First-principles data

With LDA, we obtain for a (001) film of TiO2 (about 9 Å thick, with S for the outermost O) an average nearest-neighbor distance of 1.911 angstrom, a thickness t measured between outermost atomic centres of 8.884 angstrom and a distance from a substituent to the closest unsubstituted atom of the slab of 2.178 angstrom. Calculations on a freestanding sheet of t-barium tetrafluorostannate (1-layer slab) with PBE+D3(BJ) (remark: doubtful) yield a conduction-band effective mass of 0.77 mₑ. With PBEsol, we obtain for a neutral carbon-site vacancy in tetragonal strontium carbide [I4/mmm] (24-atom supercell, C-rich conditions) (remark: doubtful: it includes the strain energy of another functional's geometry) an energy of formation of 3.12 eV. With HSE06@PBE, we obtain for cadmium metaarsenate [P-31m] a computed min. direct gap of 4.280 eV. Calculations on an InGaAlAs3(11-20) slab [P3m1] (8.3 Å thick film) with r2SCAN yield an average nearest-neighbor distance of 2.466 angstrom, a geometric slab thickness excluding atomic radii of 7.077 angstrom and a minimum interatomic distance of 2.418 angstrom. With PET-OMat-S (machine-learned potential), we obtain for cobalt-site iron in half-Heusler MnCoTe (sublattice concentration 1/8) an energy of substitution of 0.38 eV. With PBE0, we obtain for ordered Sc0.6In0.4N [R-3m] a computed largest gap near EF of 3.068 eV and a computed gap between the highest occupied and lowest unoccupied levels of 3.068 eV. With rev-vdW-DF2, we obtain for the (110) surface of LiPdGa2 [Fm-3m] (6.6 Å film) a DOS within ~0.2 eV of EF of 0.394 states/eV per atom. Calculations on an orthorhombic ruthenium diboride(100) slab (5.7 Å thick film) with PBEsol yield a WF of 5.14 eV. With PET-OMAD-S+D3(BJ) (machine-learned potential), we obtain for a freestanding sheet of silver nitrite [Imm2] (2 monolayers) a cleavage energy of 0.48 J m⁻². With LDA, we obtain for an ordered Hf0.5Ti0.5Si(110) slab [Pmc2_1] (9.0 Å thick film) a DOS within ~0.2 eV of EF of 0.754 states/eV per atom. Calculations on GaAlAsSb [P3m1] with PBEsol (remark: without LO-TO splitting) yield a highest Γ-point phonon frequency of 323 1/cm. With PBE+D3(BJ), we obtain for a sheet of 1T-PtSe2 [P-3m1] (3 layers) a WF of 4.64 eV. Calculations on a thin (001)-oriented layer of cobalt aluminide (around 12 Å in thickness, indices relative to the ordered structure's axes, outermost Al exchanged for Si) with r2SCAN (remark: doubtful) yield a WF of 4.97 eV. Calculations on WPt [P4/mmm] with PBE yield a DOS within ~0.2 eV of EF of 0.735 states/eV per atom and a ⟨vF⟩ of 4.559 10⁵ m/s. With PBEsol, we obtain for ordered Hf0.25Ti0.75O2 [Amm2] a crystal density of 5.692 g/cc, an average nearest-neighbor distance of 1.882 angstrom, a lattice parameter a of 3.722 angstrom, a lattice parameter b of 6.248 angstrom and a mean separation ⟨d⟩ between titanium and its 4 closest neighbors of 1.899 angstrom. With PBE0@PBE, we obtain for BaSrZrSnO6 [I-4] a computed band gap Eg of 6.73 eV. Calculations on an Al2Cu(001) slab [P2/m] (13.2 Å thick film) with PBEsol yield a WF of 4.21 eV. With PBEsol, we obtain for CaMgF4 [P4/mmm] (remark: doubtful: the cell and its end members may not have kept one structure) an enthalpy of mixing ΔH_mix from the Fm-3m end members CaF2 and MgF2 of 40.25 meV atom⁻¹. Calculations on the (110) surface of tetragonal SiS2 [I-42d] (17.1 Å film) with PBEsol yield a VBM depth below vacuum of 6.37 eV. With PBE, we obtain for a PtNi2Si6(11-20) slab [P-3m1] (3.9 Å thick film) a computed band gap Eg of 0.00 eV. Calculations on copper-site palladium in Be2Cu [Fd-3m] (25% Pd substitution) with BLYP yield a DOS within ~0.4 eV of EF of 0.187 states/eV per atom. With optB88-vdW, we obtain for Y2Sc2AlInN6 [C2] a hole effective mass mh* harmonically averaged over directions of 0.531 mₑ. Experimentally, WP (Pnma) has a volume of 14.39 Å³/atom (diffraction). With PBE, we obtain for MnP-type WP [Pnma] a volume of 14.7 A^3/atom.